First-principles data

HSE06 run on chalcopyrite GaCuSe2 (space group I-42d), Ru dopant on a Ga site, 1-in-8 replacement finished: computed maximum gap around the Fermi energy = 0.294 eV, computed energy gap between occupied and unoccupied states = 0.000 eV, net magnetic moment of the simulation cell (spin only) = 1 μ_B, maximum local spin moment = 0.922 μ_B [measured: undoped GaCuSe2 (chalcopyrite, I-42d): band gap = 1.7 eV]
HSEsol run on scheelite-type VLuO4 (space group I41/a), Ta dopant on a vanadium site, 1-in-4 replacement finished: computed maximum gap around the Fermi energy = 4.192 eV, computed energy gap between occupied and unoccupied states = 4.192 eV [measured: undoped VLuO4 (I41/amd): band gap = 3.87 eV (luminescence excitation spectra)]
HSE12 run on Ga5AlN3Sb3 (space group Cm) (remark: doubtful: the k-mesh, or the interpolation on it, may be too coarse) finished: computed maximum gap around the Fermi energy = 0.954 eV, computed energy gap between occupied and unoccupied states = 0.954 eV
PBE0 run on beta-As2Te3 (space group R-3m), Br substituting for As, 1 in 14 (remark: doubtful) finished: computed maximum gap around the Fermi energy = 0.726 eV, computed energy gap between occupied and unoccupied states = 0.726 eV [measured: undoped As2Te3 (C2/m): band gap = 1.0 eV (298 K)]
HSE06 run on wurtzite ZnS, Nb dopant on a Zn site, 1-in-18 replacement finished: computed maximum gap around the Fermi energy = 1.501 eV, computed energy gap between occupied and unoccupied states = 0.365 eV, net magnetic moment of the simulation cell (spin only) = 3 μ_B, maximum local spin moment = 1.904 μ_B [measured: undoped ZnS (2H, P63mc): band gap = 3.91 eV (2 K, gap at Gamma)]
MS1 run on Zn3Mg4O7 (space group Imm2), Cl dopant on an O site (site 2 of 7), 7.14% Cl-doped finished: computed maximum gap around the Fermi energy = 1.649 eV, computed energy gap between occupied and unoccupied states = 0.000 eV
evGW0@r2SCAN run on AlLiSe2 (space group I-42d) finished: computed maximum gap around the Fermi energy = 4.620 eV, computed energy gap between occupied and unoccupied states = 4.620 eV [measured: AlLiSe2 (Pna21): band gap = 3.6 eV (powder, optical band gap)]
PBE0 run on VZrO4 (space group P2/c), neutral Cu interstitial, periodic cell with 24 atoms (remark: doubtful) finished: computed maximum gap around the Fermi energy = 2.275 eV
r2SCANh run on VMoF6 (space group R-3) finished: computed maximum gap around the Fermi energy = 1.806 eV, computed energy gap between occupied and unoccupied states = 1.806 eV, maximum local spin moment = 1.990 μ_B
HSE06 run on SrS3 (space group Aea2), Lu substituting for Sr, 12.5% Lu finished: computed maximum gap around the Fermi energy = 1.538 eV, computed energy gap between occupied and unoccupied states = 0.000 eV
LDA run on SiO2 (space group R-3) finished: computed maximum gap around the Fermi energy = 5.612 eV, computed energy gap between occupied and unoccupied states = 5.612 eV [measured: SiO2 (amorphous, fused silica): band gap = 9.0 eV (298 K)]
DSH run on pyrite-type GeN2 finished: computed maximum gap around the Fermi energy = 4.123 eV, computed energy gap between occupied and unoccupied states = 4.123 eV
RS-DDH run on YSO (space group Cmce), neutral S vacancy, 36-atom cell finished: computed maximum gap around the Fermi energy = 3.071 eV, computed energy gap between occupied and unoccupied states = 3.071 eV
HSE06 run on Mo2WNb2S10, vanadium dopant on a Mo site (site 2 of 2) in a sheet, 1-in-4 replacement finished: computed maximum gap around the Fermi energy = 1.152 eV, computed energy gap between occupied and unoccupied states = 0.000 eV
HSE06 run on CaV2O6 (space group C2/c), Sn substituting for V, 1 in 8 finished: computed maximum gap around the Fermi energy = 2.688 eV, computed energy gap between occupied and unoccupied states = 2.688 eV, net magnetic moment of the simulation cell (spin only) = 1 μ_B, maximum local spin moment = 0.842 μ_B
AM05 run on AgHS (space group C2/m), Se dopant on a S site, 1-in-16 replacement finished: computed maximum gap around the Fermi energy = 0.456 eV, computed energy gap between occupied and unoccupied states = 0.456 eV
GW (G0W0@r2SCAN) run on Cd2Rb2OSe2 (space group C2/m) finished: computed maximum gap around the Fermi energy = 2.341 eV, computed energy gap between occupied and unoccupied states = 2.341 eV
LDA run on ordered CdS0.5Se0.5 (space group P3m1) finished: computed maximum gap around the Fermi energy = 0.614 eV, computed energy gap between occupied and unoccupied states = 0.614 eV
LDA run on layered NbLiO2 finished: computed maximum gap around the Fermi energy = 1.666 eV, computed energy gap between occupied and unoccupied states = 1.666 eV
HSE06 run on Ga2S2Se (space group I41md), Sn dopant on a Ga site, 1-in-12 replacement finished: computed maximum gap around the Fermi energy = 1.210 eV, computed energy gap between occupied and unoccupied states = 0.928 eV, net magnetic moment of the simulation cell (spin only) = 1 μ_B, maximum local spin moment = 0.227 μ_B
DD-r2SCANH run on chalcopyrite ZnGeP2, Se dopant on a Ge site, 25% Se-doped finished: computed maximum gap around the Fermi energy = 0.314 eV, computed energy gap between occupied and unoccupied states = 0.314 eV [measured: undoped ZnGeP2 (chalcopyrite, I-42d): band gap = 2.2 eV (298 K)]
HSE06+D3(BJ) run on HfS3 (space group P21/m) finished: computed maximum gap around the Fermi energy = 1.959 eV, computed energy gap between occupied and unoccupied states = 1.959 eV [measured: band gap = 2.45 eV (monoclinic P2_1/m, single crystal, UV-VIS absorption)]
DD-RSH-CAM run on CdBaP2O7 (space group P-1) finished: computed maximum gap around the Fermi energy = 8.166 eV, computed energy gap between occupied and unoccupied states = 8.166 eV
PBEsol run on CaCs2H4 (space group I4/mmm) finished: computed maximum gap around the Fermi energy = 2.774 eV, computed energy gap between occupied and unoccupied states = 2.774 eV